## YNiPtB2C (Cmmm), 2/2 superlattice
DFT-r2SCAN results
cell volume per atom: 11.8 Å³ per atom

## NaCl-type SnTe
DFT-r2SCAN results
cell volume per atom: 32.4 Å³ per atom
experiment: volume 31.11 Å³/atom (diffraction)